Simulation summary

| crystal | symmetry | system | theory | remark | result | experiment |
|---|---|---|---|---|---|---|
| (001)-oriented rock-salt AgCl surface | Fm-3m | 21.8 Å thick | DFT (LDA) | - | E_vac − E_VBM 5.74 eV | AgCl (Fm-3m): ionisation energy 7.55 eV (UPS) |
| fcc Co | - | - | PW91 | - | average DOS within approximately ±0.4 eV of the Fermi level 1.071 states/eV per atom; near-E_F spin polarization -72.59 %; largest atomic spin magnetic moment 1.666 μ_B | Co (cubic close-packed (fcc), nanocrystalline, Fm-3m): ordered moment 1.8 μB (film, 21.6 nm, for Co, 300 K, SQUID magnetometry) |
| In | Im-3m | (001) surface, 11.2 Å film | LDA+SOC | - | work function Φ 4.13 eV | In (I4/mmm): work function 4.02 eV |
| low cristobalite (O2Si) | - | V_Si^0, in the oxygen-rich limit, using a cell of 24 atoms | DFT-PBEsol | - | energy of formation 7.39 eV | - |
| MoVS4 | P-6m2 | neutral S vacancy (next to 3 Mo), 24-atom cell | DFT (LDA) | - | average DOS within approximately ±0.4 eV of the Fermi level 0.454 states/eV per atom; near-E_F spin polarization -7.64 %; total magnetic moment per cell 1.704 μ_B; largest atomic spin magnetic moment 0.419 μ_B | - |
| (010)-oriented CdLa2Si surface | Amm2 | 9.1 Å thick | DFT-PBE | - | calculated bandgap 0.00 eV | - |
| HfZrO4 | Cmmm | Cu substituting for Zr, 1 in 4 | DFT-PBEsol | doubtful | total magnetic moment per cell 0.386 μ_B; largest atomic spin magnetic moment 0.141 μ_B | - |
| Sn2S3Se | Cm | sheet, 1 layer | PET-OMAD-S+D3(BJ) (machine-learned potential) | - | cleavage energy E_cl 0.51 J m-2 | - |
| Al3As2Sb | Imm2 | - | AM05 | - | cell volume per atom 25.2 Å³/atom | - |
| (11-20)-oriented AgPd2Sn2 surface | P3m1 | 8.9 Å thick | DFT-PBE | doubtful: it includes the strain energy of another functional's geometry | surface formation energy 0.79 J m-2 | - |
| Al3As7Ga4 | Cm | V_Al^0 (site 1 of 3), 42-site supercell | HSE03 | doubtful | total magnetic moment per cell 2.998 μ_B | - |
| (010)-oriented Fe5Ni surface | Cmmm | 18.1 Å thick | DFT (LDA) | - | average DOS within approximately ±0.2 eV of the Fermi level 1.316 states/eV per atom; near-E_F spin polarization -36.64 %; largest atomic spin magnetic moment 2.652 μ_B | - |